| Formula | Symmetry | System | Functional | Remark | Result | lab value |
|---|---|---|---|---|---|---|
| BiAsO3 | #14 | - | r2SCAN+rVV10 | - | density 7.38 g/cm³; energy above competing phases -42 meV/atom; cohesive energy 4.23 eV/atom | - |
| Ti2TaMoC4 | P63/mmc | - | r2SCAN | - | magnetic moment 0.00 μB per atom | - |
| PtCo | #129 | - | r2SCAN | - | largest atomic moment 2.13 μB; magnetisation 1.02 T; size of the spin polarisation at Fermi level 63 %; lead of parallel spins over the best other order 19 meV per magnetic atom | PtCo (L1_0, P4/mmm): saturation magnetisation 1.01 T; PtCo (P4/mmm): ordered moment 1.7 μB (powder, for Co, neutron diffraction) |
| Al2InSb3 | #36 | hydrogen interstitial | the study of a defect (r2SCAN+rVV10, against HSE06's band edges) | - | defect's formation energy in mid-gap, under the growth that favours it 1.61 eV | - |
| Ru8Sr3O16(001) | #2 | - | r2SCAN | - | surface energy 0.67 J/m² | - |
| Bi3AsO6 | #15 | - | r2SCAN | with most of the surface rearranged | flatness of the equilibrium shape 1.18 | - |
| Ir5Si4 | #164 | - | r2SCAN | - | magnetic moment 0.00 μB per atom | - |
| BaBi6O4(PO4)4 | P-1 | (001) surface | band alignment (HSE06, as a correction to r2SCAN) | - | barrier for electrons from InP by HSE06 2.38 eV; barrier for holes from InP by HSE06 1.14 eV; limiting barrier from InP by HSE06 at the most stable face 1.14 eV | - |
| Ti3Al3La5O18 | #12 | - | HSE06 | - | magnetic moment 0.00 μB per atom | - |
| Hf2NaB5 | #166 | - | r2SCAN | - | bulk modulus 111 GPa | - |
| RuNa2O3 | #15 | helium interstitial | r2SCAN | in a cell of 48 atoms | binding energy of one added He atom -1.04 eV; volume that one added He atom takes up 5.8 Å³ | - |
| Ac2GdKO4I2 | #123 | - | HSE06 | - | computed band gap 3.57 eV | - |
| NiCsO2F | #63 | - | r2SCAN+U | - | density 4.68 g/cm³; energy above competing phases 212 meV/atom; states at Fermi level 0.23 per eV per atom | - |
| GdY17Ga6O36 | Cm | - | PBE0 | the magnetic order is undecided | largest atomic moment 6.87 μB; magnetisation 0.10 T | - |
| IrSrO4 | #15 | - | r2SCAN | - | magnetic moment 0.00 μB per atom | - |
| Ni3CuC | Pm-3m | elements: metals | r2SCAN | - | energy of the cheapest swap of two unlike atoms 0.98 eV | - |